Simulation summary

Task: estimate the DFT-r2SCAN result for MgZr2S3 (P-3m1).
Answer: net moment 0.00 μB per atom

Task: estimate the r2SCAN+rVV10 result for Pb3HfSiS7 (P-1).
Answer: density 5.63 g/cm³, energy above competing phases 194 meV/atom and cohesive energy 4.34 eV/atom

Q: What does DFT-r2SCAN give for K2PdH2 (Fdd2)?
A: The net moment is 0.00 μB per atom.

Q: What does a learned potential, which relaxed it where DFT didn't give for SiYZr (P4/nmm)?
A: The volume, as a learned potential alone relaxes it is 22.40 Å³ per atom, the formation energy, as a learned potential alone relaxes it is -0.706 eV per atom and the energy above rivals, as a learned potential alone relaxes it is 47 meV per atom.

Q: What does r2SCAN+rVV10 give for Ruddlesden–Popper Cs₂I₄Sn?
A: The net moment is 0.00 μB per atom.

Q: What does Boltzmann equation in PET-MAD, on a structure that the potential relaxed and DFT didn't give for scheelite-type LuO₄V (temperature: 300)?
A: The mean lattice thermal conductivity at 300 K by the Boltzmann equation in a learned potential is 5.48 W/(m K), the lattice thermal conductivity in its best direction at 300 K by the Boltzmann equation in a learned potential is 6.11 W/(m K), the lattice thermal conductivity in its worst direction at 300 K by the Boltzmann equation in a learned potential is 4.23 W/(m K), the ratio of the best direction's lattice thermal conductivity to the worst's at 300 K by the Boltzmann equation in a learned potential is 1.44, the mean lattice thermal conductivity with one isotope of each element at 300 K by the Boltzmann equation in a learned potential is 5.48 W/(m K) and the mean width of the phonons, as a share of their frequency, at 300 K by the Boltzmann equation in a learned potential is 2.1 %.
In experiments on LuO4V (I41/amd), the thermal conductivity is 8 W/(m K) (single crystal, along c, undoped, approximate literature average).

Task: estimate the r2SCAN+D4 result for cubic S₂Ti (Fd-3m).
Answer: energy of formation -1.50 eV per atom
Experimentally, S2Ti (A (low-temperature solid), P-3m1) has a formation enthalpy of -407.1 kJ/mol (298 K).

Q: What does DFT-r2SCAN give for MoNiP₂ (P6₃/mmc)?
A: The energy of formation is -0.19 eV per atom.

Q: What does r2SCAN+rVV10 give for CsInTe₂ (I-4m2)?
A: The density-of-states mass of the electrons is 0.19 mₑ, the electron mass in the lightest direction is 0.19 mₑ, the electron mass in the heaviest direction is 0.20 mₑ, the electrons' distance to the next band at their edge is 1.35 eV, the density-of-states mass of the holes is 4.83 mₑ and the hole mass in the lightest direction is 0.69 mₑ.

Task: estimate the DFT-HSE06 result for AsFeHSr (P4/nmm).
Answer: computed least direct gap 1.24 eV

Task: estimate the r2SCAN+rVV10 result for InSiTe3 (P-31m).
Answer: lowest optical vibration at Γ 38 cm⁻¹ and highest vibration at Γ, with the longitudinal shift 488 cm⁻¹

Q: What does anisotropic Eliashberg theory in PBEsol give for Li₂Rh (P6/mmm)?
A: The superconducting temperature by anisotropic Eliashberg theory is 0.0 K.

Task: estimate the harmonic phonons (r2SCAN+U, with PBEsol+U's Born charges) result for Li5VOF5 (P4/mmm).
Answer: lowest optical phonon at Γ (negative if imaginary) by r2SCAN+U 113 cm⁻¹, highest phonon at Γ without the LO shift by r2SCAN+U 642 cm⁻¹, lowest phonon among the waves that double the cell (negative if imaginary) by r2SCAN+U 54 cm⁻¹, most imaginary phonon (negative, or 0 if there is none) by r2SCAN+U 0 cm⁻¹, top of the phonon spectrum by r2SCAN+U 698 cm⁻¹ and mean phonon frequency by r2SCAN+U 314 cm⁻¹

Task: estimate the an independent-particle absorption spectrum (r2SCAN+rVV10, shifted to G0W0's gap) result for I₂Nb₂STe (Imm2) (gap: G0W0, wavelength: 1064, thickness: 500).
Answer: computed height of the onset of absorption above the band gap 0.05 eV and spread of the onset of absorption between polarisations 0.28 eV

Q: What does DFT-HSE06 give for AgNd₃Se₇Si (P6₃) (remark: 4f levels left out)?
A: The computed band gap is 2.16 eV.

Task: estimate the PBEsol, quasi-harmonic to first order result for ErMgTl (P-62m).
Answer: mean linear thermal expansion at 300 K by PBEsol 15.0 10⁻⁶/K, mean linear thermal expansion from 300 to 1000 K by PBEsol 15.5 10⁻⁶/K, mean Grüneisen parameter at 300 K by PBEsol 1.63 and thermal pressure coefficient at 300 K by PBEsol 2.70 MPa/K

Task: estimate the DFT-r2SCAN result for HfAl2 (Fd-3m).
Answer: net moment 0.00 μB per atom

Task: estimate the DFT-r2SCAN result for PtSrZr (F-43m).
Answer: volume 26.9 Å³ per atom

Task: estimate the PET-OMAD, Reuss's bound at 300 K (on a structure that the potential relaxed and DFT didn't) result for LiZn₃ (Cmcm).
Answer: Reuss bulk modulus at 300 K by a learned potential 62 GPa

Q: What does r2SCAN+rVV10 give for B2S3 (P63/m)?
A: The volume is 20.5 Å³ per atom.
As measured, B2S3 (P21/c) has a volume of 20.04 Å³/atom (diffraction).

Q: What does DFT-PBEsol give for AlGePt (Pnma) (wavelength: 633, thickness: 10)?
A: The chroma C* is 6, the share of sunlight that a flat surface absorbs is 35 %, the transmittance of daylight through a film 10 nm thick is 37 %, the width of the hyperbolic range of photon energy is 0.00 eV and the contrast of the reflectance between polarisations at 633 nm is 5 points.

Q: What does DFT-r2SCAN give for CaAg2Ge2 (I4/mmm)?
A: The resistivity at 300 K is 11.6 μΩ cm.

Q: What does r2SCAN+rVV10 give for Sn4O(PO4)2 (I-42d)?
A: The energy of formation is -1.88 eV per atom.

Q: What does DFT-r2SCAN give for B₂Be₃O₁₀Si₂ (Pbcn)?
A: The volume is 9.1 Å³ per atom.